Simulation summary

With r2SCAN+D3(BJ)-ATM, we obtain for CaIr₂O₆ in P3̄1m a mean density of states in a window of roughly ±0.2 eV centred on EF of 0.522 states/eV per atom, a spin polarisation of the electronic states near the Fermi level of -81.06 % and a largest on-site spin moment of 0.916 μB.

With HSE06, we obtain for the (001) surface of Ca3InGa in Cmcm (10.5 Å film) a workfunction of 3.12 eV.

Calculations on a (111)-oriented Cs₂BiF₆ surface in Fm3̄m (film thickness 5.4 Å) with r²SCAN yield a surface energy γ of 0.08 J/m2.

With HSE06, we obtain for Se on the Sb site (site 3 of 3) in Ga₄AlSb₅ in F222 (1/15 substitution) a mean density of states in a window of roughly ±0.4 eV centred on EF of 0.334 states/eV per atom.

With DD-RSH-CAM, we obtain for Ta on the Mg site in double perovskite MgLa₂GeO₆ (1/4 substitution) a calculated largest spacing between adjacent energy levels near the Fermi level of 4.418 eV, a calculated HOMO-LUMO gap of 2.285 eV, a total spin moment per cell of 3 μB and a largest on-site spin moment of 1.254 μB.

With r²SCAN, we obtain for a neutral Te-site vacancy (site 6 of 10) in MgCdZn₈Te₁₀ in P1 (pure-element reservoirs, 40-atom supercell) an energy of formation of 3.53 eV.

With r2SCAN+SOC, we obtain for IrRhIn2 in Fm-3m an E_form of -0.32 eV/atom.

Calculations on Cu2PbTe3 in Cm with PBEsol yield an atomic volume of 28.9 Å3/atom.

With HISS, we obtain for a (100)-oriented Mo₅Ag surface in P2/m (film thickness 8.0 Å) a workfunction of 3.97 eV.

Calculations on a neutral In-site vacancy (site 2 of 7) in In₇GaPAs₇ in P1 (calculated in a cell of 32 atoms) with r²SCAN yield a mean outward relaxation of the nearest neighbours around the defect of -0.267 Å and a maximum atomic displacement in the host lattice of 0.314 Å.

With TASK, we obtain for a (110)-oriented In₂SnSe surface in I4̄2d (film thickness 6.7 Å) an electron affinity of 3.61 eV.

Calculations on SrCaHgP₂ in Cmc2₁ with MACE-MPA-0 (machine-learned potential) yield an atomic volume of 25.3 Å3/atom.

Calculations on a (100)-oriented Cs₂NbSeCl₅ surface in I4mm (film thickness 3.6 Å) with LDA (remark: doubtful: it includes the strain energy of another functional's geometry) yield a surface energy γ of 0.15 J/m2.

With PBEsol, we obtain for Pd₈Al in I4/mmm a K0 of 200 GPa.

Calculations on I substituting for Cl in Hg3AsS4Cl in P63mc (1 in 4) with PBEsol (remark: doubtful: it relaxed to a cell whose proportions differ from the given one's by over 8%) yield a calculated largest spacing between adjacent energy levels near the Fermi level of 1.431 eV and a calculated HOMO-LUMO gap of 1.431 eV. As measured, undoped Hg3AsS4Cl (P63mc) has a band gap of 2.41 eV (optical absorption).

With B3LYP, we obtain for Si on the Ge site in hafnium germanate in I4₁/amd (1/8 substitution) a calculated largest spacing between adjacent energy levels near the Fermi level of 6.492 eV and a calculated HOMO-LUMO gap of 6.492 eV.